Calculated properties

NaIO₃ (Pnma)
functional: r²SCAN+rVV10
formation energy from the elements: -1.01 eV per atom
lab value: formation enthalpy -481.8 kJ/mol (298.15 K, National Bureau of Standards evaluation of thermochemical measurements)